At the r2SCAN level, Li3GaO3 (space group C2221) shows a density ρ of 3.43 g/cm3, an energy relative to competing phases of 70 meV/atom and a cohesive energy of 4.36 eV per atom. At the r2SCAN level, TiNb3Ni12 (space group Pmm2) shows a ΔHf of -0.31 eV per atom. According to r2SCAN, with faces that PET-OMat relaxed and DFT didn't, high-temperature lanthanum orthoborate has a nanoparticle formation energy at a size of 5 nm, from slabs relaxed only with a machine-learned interatomic potential of -3.272 eV per atom. At the HSE06 level, Tl5OBr3 (space group I4/mcm) shows a theoretical direct band gap of 1.51 eV. At the Quantum ESPRESSO (PBE) level, 20 µm of 3C-B2AsP, doped to 4e15 cm⁻³ (remark: an upper limit) shows a log10 tunnel current at BV of -20 A/cm². According to r2SCAN+rVV10, a (01-12) slab of calcium hexafluoroplatinate(IV) (space group R-3) has a semi-local DFT electron affinity (EA) of 5.15 eV and an ionization potential (semilocal DFT) of 8.39 eV. At the r2SCAN level, herzenbergite (stannous sulfide) shows a total magnetic moment per atom of 0.00 μB/atom. At the Quantum ESPRESSO (PBE, charged gate) level, the H/Si3/H slab with a sheet electron concentration of 10¹³ cm⁻² shows a VG of 1.67 V and a capacitance-equivalent thickness t_CET of 1.72 nm. At the r2SCAN, under hydrostatic pressure level, CoAl3O6 (space group P2) shows a B (hydrostatic compression) of 260 GPa. According to r2SCAN+rVV10, the (0001) surface of TlHg2TaO6 (space group R-3) has a γ_surf of 0.97 J/m². According to r2SCAN, strontium dioxide (space group I4/mmm) has a theoretical E_gap of 3.48 eV. According to HSE06, Ga2SeS2 (space group Imm2) has a theoretical E_gap of 1.68 eV. According to r2SCAN, Si: silicon with 3 C and 2 N added, structure 622329 has a relative energy (starting structure = 0) of -2.01 eV. At the PBE level, KNi2As2 (space group I4/mmm) shows a total magnetic moment per atom of 0.00 μB/atom. At the r2SCAN level, NiCuSi (space group Pnma) shows a density ρ of 7.46 g/cm3, a cohesive energy of 4.64 eV per atom and an electronic density of states at the Fermi level N(EF) of 0.42 per eV per atom. At the G0W0 from r2SCAN (with r2SCAN's spin-orbit coupling added) level, KNaMoO4 (space group Cmcm) shows a theoretical direct bandgap Eg,dir (G0W0 with SOC) of 7.76 eV and a theoretical direct QP gap minus fundamental QP gap (G_0W_0, SOC included) of 0.00 eV. According to our DFT code (r2SCAN), GaN:Mg ([Mg] = 10^18 cm⁻³, growth temperature 1050 °C, anion share 0) has an EF(300 K) of 0.180 eV and a thermal ionisation energy of the acceptor of 0.218 eV. At the r2SCAN level, a (001) slab of AlSi5As8 (space group P-42m) (another cut of the same face) shows a γ_surf of 0.67 J/m². According to r2SCAN, a (310) slab of A15 Mo3Ge has a γ_surf of 2.69 J/m². At the PBEsol level, PdCd (space group P4/mmm) shows a density ρ of 11.03 g/cm3 and an electronic density of states at the Fermi level N(EF) of 0.24 per eV per atom. Experiment gives Na2CO3 (C2/m) a volume of 11.39 Å³/atom (110 K, diffraction). According to r2SCAN, natrite (disodium carbonate) has a volume per atom of 11.1 Å³ per atom. At the optB86b-vdW level, InSnF3 (space group R-3) shows a ΔHf of -2.05 eV per atom. According to r2SCAN+rVV10, BaCu2O2 (space group I41/amd) has a ΔHf of -1.52 eV per atom. At the HSE (32% exact exchange) level, O-doped Al48N48 shows a ΔE_mix (unstrained binary reference) of 0 meV per cation.